Calculations on yttria (P6_3/mmc) with r²SCAN+D3(BJ) yield a V/N of 15 Å3/atom. When Y2O3 (Ia-3) is measured, the volume is 14.91 Å³/atom (diffraction).